Calculated properties

When MnNi6Ga [P-6m2, No. 187] is calculated with DFT-PBEsol, the longitudinal speed of sound in a polycrystal is 5.848 km/s, the transverse speed of sound in a polycrystal is 2.999 km/s and the elastic Debye temperature is 451.2 K.

We ran DFT-PBEsol on the (001) surface of RhPt8Pd2 [C2/m, No. 12] (5.9 Å thick film) and found that its surface energy is 2.19 J/m2.

We ran DFT-PBEsol on Ti4Au4Al3Tl [P-43m, No. 215] and found that its energy of formation is -0.37 eV/atom.

We ran PBEsol+DMFT on NbSnTe2SSe [Pm] and found that its largest lasting moment of a d shell in the paramagnet is 0.161 μB, its largest instantaneous moment of a d shell is 1.729 μB and its mass enhancement of the quasiparticles is 1.086.

In experiments on Ag3Sn (Pmmn), the volume is 18.49 Å³/atom (diffraction). When Ag3Sn [I4/mmm, No. 139] is calculated with DFT-r2SCAN, the volume is 18.9 Å³/atom.

We ran HSE03 on Sc5Sb4S [I4/mmm, No. 139] and found that its density of states within about 0.2 eV of the Fermi level is 0.227 states/eV per atom.

When the (100) surface of KLiZnO2 [C2/m, No. 12] (9.3 Å thick film) is calculated with PBEsol+U (remark: doubtful: it includes the strain energy of another functional's geometry), the surface energy is 0.63 J/m2.

When TiCo2Al5 [P2/m, No. 10] is calculated with r2SCAN+rVV10, the volume is 13.6 Å³/atom.